formula, symmetry, experiment, theory, V/N [Å³ per atom]
Be3Mn4Si3O12S, P-43n, volume = 12.14 Å³/atom (diffraction), PBE, 12.5
orthorhombic CuFe2S3, -, volume = 18.65 Å³/atom (diffraction), rVV10, 18.2
CaFe4Sb12, Im-3, -, LDA, 21.4
HfGeO4, I4_1/a, volume = 10.34 Å³/atom (diffraction), r2SCAN, 10.3
orthorhombic FeSe2, -, volume = 16.58 Å³/atom (diffraction), PBEsol, 15.9
Ca3Ga3TaSi2O14, P321, volume = 12.35 Å³/atom (diffraction), vdW-DF2, 13.2
CdCl2-type NiI2, -, -, r2SCAN, 31.1
cubic KMnF3, -, "volume = 14.70 Å³/atom (298 K, diffraction)", HSE06+D3, 14.6
lacunar spinel GaV4S8, F-43m, volume = 17.34 Å³/atom (diffraction), r²SCAN+rVV10, 17.3
zincblende ZnS, -, volume = 20.51 Å³/atom (diffraction), PBE, 20.2
dioptase (CuSiO3·H2O), -, volume = 9.34 Å³/atom (diffraction), r2SCAN, 9.9
B2 YAu, Pm-3m, volume = 22.54 Å³/atom (diffraction), r2SCAN, 23.0
spinel ZnSc2S4, -, -, RPBE, 21.6
skutterudite RhAs3, -, volume = 18.86 Å³/atom (diffraction), revPBE, 19.9
YbPO4, I4_1/amd, volume = 11.52 Å³/atom (diffraction), vdW-DF3-opt2, 11.8
Ni2TiSn, Fm-3m, volume = 14.11 Å³/atom (diffraction), r2SCAN, 14.0